According to BEEF-vdW, 1T-TaSe2 (P-3m1) has an atomic volume of 23.9 Å^3/atom. When TaSe2 (P63/mmc) is measured, the volume is 21.67 Å³/atom (diffraction).
At the r2SCAN meta-GGA level, Mg4SSe3 (I-42m) shows an atomic volume of 25.2 Å^3/atom.
At the DFT (PBEsol) level, Hf2TaNbCr8 (P-4m2) (superlattice with a 1 + 1 repeat) shows an atomic volume of 13.9 Å^3/atom.
According to PET-OMat-S (machine-learned potential), Rh3Mg2In (P4/mmm) has an atomic volume of 15.8 Å^3/atom.
At the BEEF-vdW level, Hf4C (Pm-3m) shows an atomic volume of 19.0 Å^3/atom.
At the PET-OMAD-S (machine-learned potential) level, ZnCdTaN3 (Cm) (2 + 2 superlattice) shows an atomic volume of 13.8 Å^3/atom.
According to r2SCAN meta-GGA, TaNbB3 (C2/m) (superlattice with a 2 + 2 repeat) has an atomic volume of 10.0 Å^3/atom.
At the PET-OMat-S (machine-learned potential) level, HfZrNi2Cu2Al2 (P-3m1) (superlattice with a 2 + 2 repeat) shows an atomic volume of 14.9 Å^3/atom.